Calculated properties

Within r²SCANh, chalcopyrite ZnSnP<sub>2</sub> [I-42d, No. 122] is found to have a mean atomic volume of 22.5 Å³/atom.
rutile SnO<sub>2</sub> [P4<sub>2</sub>/mnm, No. 136] was studied in PET-OMATPES (a learned potential that was trained on r²SCAN), at its own relaxed structure and not DFT's, where its mean atomic volume equals 12.1 Å³/atom. When it is measured, the volume is 11.97 Å³/atom (diffraction).
Within vdW-DF3-opt2, the erbium silicide ErSi [Cmcm, No. 63] is found to have a mean atomic volume of 20.6 Å³/atom. When ErSi (Cmcm) is measured, the volume is 20.52 Å³/atom (diffraction).
Within r²SCAN+D4, delafossite LaCuO2 [R-3m] is found to have a mean atomic volume of 18.0 Å³/atom. When LaCuO2 (R-3m) is measured, the volume is 18.10 Å³/atom (diffraction).
Within PBE+D3, rock-salt ScN is found to have a mean atomic volume of 11.2 Å³/atom. In experiments on it, the volume is 10.94 Å³/atom (diffraction).
Within DFT-PBE, Cs2CdGe3Se8 [P212121] is found to have a mean atomic volume of 35.3 Å³/atom. As measured, Cs2CdGe3Se8 (P212121) has a volume of 31.10 Å³/atom (293 K, diffraction).
Within optB88-vdW, Ti<sub>2</sub>CS MAX phase is found to have a mean atomic volume of 12.5 Å³/atom. Experimentally, it has a volume of 12.49 Å³/atom (diffraction).
Within MS2, 1T-CrTe2 [P-3m1] is found to have a mean atomic volume of 25.1 Å³/atom.
Cu6Sn5 [C2/c] was studied in LAK, where its mean atomic volume equals 18.9 Å³/atom. When it is measured, the volume is 17.78 Å³/atom (diffraction).
L10 MnPt was studied in optB86b-vdW, where its mean atomic volume equals 14.3 Å³/atom. As measured, MnPt (P4/mmm) has a volume of 14.66 Å³/atom (diffraction).
Within rev-vdW-DF2, Cs2ZnGe3S8 [P21/c] (remark: it relaxed far from the starting structure) is found to have a mean atomic volume of 27.3 Å³/atom. Measurements on it find a volume of 27.55 Å³/atom (293 K, diffraction).
Within optB86b-vdW, intermetallic LaV<sub>2</sub>Al<sub>20</sub> [Fd-3m, No. 227] is found to have a mean atomic volume of 16.8 Å³/atom. In the lab, it shows a volume of 16.99 Å³/atom (diffraction).
Within r²SCAN0, jeppeite (K2Ti6O13) [C2/m] is found to have a mean atomic volume of 12.4 Å³/atom. When it is measured, the volume is 12.73 Å³/atom (diffraction).
Cu2MnIn [Fm-3m] was studied in revTPSS, where its mean atomic volume equals 14.1 Å³/atom. When it is measured, the volume is 14.80 Å³/atom (diffraction).
hexagonal FeGe was studied in DFT-PBEsol, where its mean atomic volume equals 13.8 Å³/atom. When FeGe (P213) is measured, the volume is 12.89 Å³/atom (diffraction).
Within DFT-PBEsol, beta-FeSO<sub>4</sub> is found to have a mean atomic volume of 11.7 Å³/atom. In the lab, it shows a volume of 11.81 Å³/atom (293 K, diffraction).
zircon-type CeVO<sub>4</sub> was studied in rev-vdW-DF2, where its mean atomic volume equals 14.4 Å³/atom. When it is measured, the volume is 14.62 Å³/atom (diffraction).
ZrIr [Pm-3m] was studied in optB88-vdW, where its mean atomic volume equals 18.0 Å³/atom. Experiment gives it a volume of 18.26 Å³/atom (diffraction).
Cu2MnAl Heusler alloy [Fm-3m] was studied in PBE0, where its mean atomic volume equals 13.6 Å³/atom. When it is measured, the volume is 13.17 Å³/atom (diffraction).
Within HSEsol, HfGeO4 [I41/a] is found to have a mean atomic volume of 10.1 Å³/atom. When it is measured, the volume is 10.34 Å³/atom (diffraction).
Ni3TeO6 [R3] was studied in PBE0, where its mean atomic volume equals 10.4 Å³/atom. Measurements on Ni3TeO6 (R3) find a volume of 10.34 Å³/atom (diffraction).
Within DFT-PBEsol, the barium boride BaB<sub>6</sub> [Pm-3m, No. 221] is found to have a mean atomic volume of 10.9 Å³/atom. In experiments on it, the volume is 11.11 Å³/atom (diffraction).
Within PBE0, Tl2TeI6 [P21/c] is found to have a mean atomic volume of 43.6 Å³/atom. As measured, it has a volume of 40.12 Å³/atom (diffraction).
Within PET-MAD (a learned potential that was trained on r²SCAN), at its own relaxed structure and not DFT's, claudetite (As<sub>2</sub>O<sub>3</sub>) [P2<sub>1</sub>/c, No. 14] is found to have a mean atomic volume of 16.3 Å³/atom. Experimentally, it has a volume of 15.74 Å³/atom (diffraction).